DFT results

Compound  Symmetry  Case  experimental value  Functional  Remark  Result
Ta2MoO8  -  nanosheet  -  r²SCAN+D3(BJ)  -  electron effective mass m* 1.19 mₑ
MgHg2STe2  P3m1  Ga substituting for Mg, 1 in 4  -  MACE-MPA-0 (machine-learned potential)  -  energy of substitution 1.11 eV
FePd  R-3m  (11-20) surface, 4.0 Å film  -  GGA-PBE  -  net magnetization 1.70 μB per atom
AlHfN2F(11-20) surface  P-6m2, no. 187  10.0 Å film  -  PBE0@PBE  -  computed band gap 2.34 eV
tin(IV) sulfide (SnS2)  Fd-3m, no. 227  (0 0 1)-oriented surface, 13.2 Å film  bulk SnS2 (CdI2 type, P-3m1): smallest direct gap 2.88 eV (single crystal, forbidden direct transitions, optical absorption)  PW91  -  computed smallest valence-to-conduction band gap at the same k-point 0.829 eV
ferroelectric orthorhombic hafnia(1 0 0) surface  -  5.3 Å film  -  GGA-PBE  -  ionization potential 7.27 eV
HfTiSe2Te2  P2/m, no. 10  nanosheet, 1 layer  -  DFT-LDA  -  N(E) within ~0.2 eV of EF 0.297 states/eV per atom
SnSb2S2Te2  R-3m  Ag substituting for Sn, 14.3% Ag  -  DFT-LDA  -  N(E) within ~0.4 eV of EF 0.327 states/eV per atom
MgZnCd3O5  Cm, no. 8  -  -  SevenNet-l3i5 (machine-learned potential)  -  E_mix (ref. MgZn4O5 and MgCd4O5, both Cm) 10.10 meV per atom
Bi2Te2Se  R-3m, no. 166  nanosheet, 2 layers  bulk Bi2Te2Se (R-3m): band gap 0.3 eV  PBE0@PBE  -  computed band gap 1.21 eV
hexagonal lanthanum(III) chloride(0001) surface  -  8.7 Å film  -  r2SCAN meta-GGA  -  average nearest-neighbour interatomic distance 2.811 Å; distance between the top and bottom atomic planes of the slab 6.985 Å; closest atom–atom distance 2.778 Å
HfZr2Si3N8  P1, no. 1  -  -  PET-OMAD-S (machine-learned potential)  -  E_form -1.25 eV atom⁻¹
Au3In(1 0 0) surface  Pmmn, no. 59  9.4 Å film  -  SevenNet-l3i5 (machine-learned potential)  -  surface energy γ 0.49 J/m²
FeRu2Co3Ni6  Cm, no. 8  -  -  AM05  doubtful: it includes the strain energy of another functional's geometry  E_form 0.08 eV atom⁻¹
β-NaFeO2-type zinc germanium nitride(0 1 0) surface  -  9.6 Å film  -  PET-OMAD-S (machine-learned potential)  -  surface energy γ 1.76 J/m²
Cs2ScTlCl6  Fm-3m, no. 225  -  -  PET-OMat-S+D3(BJ) (machine-learned potential)  -  E_form -2.17 eV atom⁻¹
alpha-molybdenum(VI) oxide  Pnma, no. 62  nanosheet, 1 layer  MoO3 (orthorhombic alpha-MoO3, Pnma): smallest direct gap 3.2 eV (nanostructure, diffuse reflectance spectroscopy)  DFT-LDA  -  computed smallest valence-to-conduction band gap at the same k-point 2.513 eV
rh-indium(III) oxide(0001) surface  -  9.7 Å film  In2O3 (Ia-3): ionisation energy 8.15 eV  revPBE+D3(BJ)  -  ionization potential 6.33 eV
Hf3Zr2(0 0 1) surface  C2/m, no. 12  7.2 Å film  -  DFT-LDA  -  work function φ 3.23 eV
Li3BiS3  R3c  Pb substituting for Bi, 25% Pb  -  PBE+D3(BJ)  -  total magnetic moment per cell 0.912 μ_B; largest atomic spin magnetic moment 0.105 μ_B
α-quartz silicon dioxide(0001) surface  P3_121, no. 152  9.1 Å film  SiO2 (amorphous): electron affinity 0.9 eV (300 K, approximate)  PBE+D3  -  EA 4.76 eV
Zr3SiGe2N8  C2, no. 5  -  -  GGA-PBE  -  directionally averaged hole effective mass (harmonic mean) 0.878 mₑ
kochkarite (PbBi4Te7)  -  neutral bismuth-on-tellurium antisite (Bi_Te) (site 3 of 4), 36-atom cell  -  PBE+D3(BJ)  -  mean radial shift ⟨Δr⟩ of the defect's first neighbours (negative if inward) -0.067 Å; maximum displacement of a host atom from its unrelaxed position 0.069 Å
KLaCl4  R-3m, no. 166  neutral chlorine vacancy (V_Cl) (4-fold site), 24-atom cell  -  GGA-PBE  -  maximum displacement of a host atom from its unrelaxed position 0.187 Å
Ba3HfNb2O9  P4/mmm, no. 123  -  -  r2SCAN meta-GGA  -  lattice parameter a 4.115 Å; unit cell dimension c 12.40 Å
SnGeO4  -  sheet  -  GGA-PBEsol  -  lattice parameter a 3.039 Å; lattice parameter b 5.269 Å; average nearest-neighbour interatomic distance 1.963 Å; out-of-plane distance between the outermost atoms 1.996 Å; O–neighbour distance averaged over the 3 closest atoms 2.017 Å
AgAl6  R-3, no. 148  -  -  PET-MAD-S 1.6 (machine-learned potential)  -  Hill shear modulus 40.27 GPa; Young's modulus (Voigt–Reuss–Hill average) 105.4 GPa; elastic stiffness constant C11 146.4 GPa; elastic stiffness constant C12 67.93 GPa; elastic stiffness constant C13 61.35 GPa; elastic stiffness constant C33 151.7 GPa
ScAlCTe(11-20) surface  R3m, no. 160  7.6 Å film  -  GGA-PBE  -  ionization potential 4.16 eV
HfSiC2  R3m, no. 160  neutral hafnium vacancy (V_Hf), 28-atom cell  -  GGA-PBEsol  -  total magnetic moment per cell 2 μ_B; largest atomic spin magnetic moment 0.230 μ_B
Hf3ZrSe8  C2/m, no. 12  nanosheet, 2 layers  -  PET-OMAD-S+D3(BJ) (machine-learned potential)  -  cleavage energy Ecl 0.77 J/m²
SiGeO4(1 1 0) surface  I4_1md, no. 109  6.5 Å film  -  r2SCAN meta-GGA  -  average nearest-neighbour interatomic distance 1.757 Å; distance between the top and bottom atomic planes of the slab 6.170 Å; closest atom–atom distance 1.695 Å
Pd4Ni2Si3  Amm2  (010) surface, 21.2 Å film  -  r2SCAN meta-GGA  -  surface energy γ 1.98 J/m²